DFT results

[PBE] Ruddlesden–Popper Ba3Sn2O7: formation energy = -2.27 eV per atom
[r2SCAN+rVV10] rocksalt PbSe, initial structure: rock salt: calculated band gap = 0.62 eV; vs experiment: band gap = 0.26 eV (NaCl type, at L)
[PBE] LiH (space group P63/mmc): atomic volume = 9.5 Å³ per atom; vs experiment: LiH (Fm-3m): volume = 8.16 Å³/atom (diffraction)
[PBEsol] yavapaiite-type BaMoP2O8 (remark: doubtful): electronic density of states near the Fermi level (within about 0.4 eV) = 0.244 states/eV per atom, spin polarization P close to the Fermi level = 99.21 %
[PBEsol] baddeleyite TiO2, at 8 gigapascals: longest Ti bond length in the first coordination shell = 2.105 Å, change in cell volume = -3.823 %
[PBE] K2ZrWO6 (space group No. 123), under biaxial strain of -1.6% in the (100) plane: atomic volume = 13.2 Å³ per atom
[PET-OMat-S (machine-learned potential)] ordered RuPtGe0.5Si1.5 (space group No. 6) (remark: without LO-TO splitting): highest optical phonon frequency at Γ = 421 1/cm
[LDA] In2GaTe2Se (space group No. 156), under biaxial strain of -1.5% in the (0001) plane: electronic density of states near the Fermi level (within about 0.2 eV) = 0.397 states/eV per atom